Computed values

| Compound | Space group | Functional | Result | experimental value |
|---|---|---|---|---|
| In3Se2S | P3m1 | PET-OMat-S+D3(BJ) (machine-learned potential) | elastic constant C44 7.47 GPa; Poisson's ratio (Hill average) 0.280 | - |
| ZrRuFeSn | F-43m | GGA-PBEsol | elastic constant C44 102.5 GPa; Poisson's ratio (Hill average) 0.281; longitudinal speed of sound in a polycrystal 5.877 km/s; transverse speed of sound in a polycrystal 3.246 km/s; elastic Debye temperature 431.1 K | - |
| antiperovskite Fe3CuN | - | r2SCAN meta-GGA | elastic constant C44 29.52 GPa; largest spin moment on one atom 2.614 μB; Poisson's ratio (Hill average) 0.385; longitudinal speed of sound in a polycrystal 5.870 km/s; transverse speed of sound in a polycrystal 2.539 km/s; elastic Debye temperature 385.5 K | - |
| hcp aluminum | - | MACE-MPA-0 (machine-learned potential) | elastic constant C44 10.77 GPa; Poisson's ratio (Hill average) 0.387; longitudinal speed of sound in a polycrystal 6.114 km/s; transverse speed of sound in a polycrystal 2.629 km/s; elastic Debye temperature 347.7 K | Al (Fm-3m): Poisson's ratio = 0.346 (300 K), transverse speed of sound = 3040 m/s (298 K, rolled), Debye temperature = 433 K (compiled low-temperature limit); Al (phase not stated): longitudinal speed of sound = 6.42 km/s (rolled, isotropic) |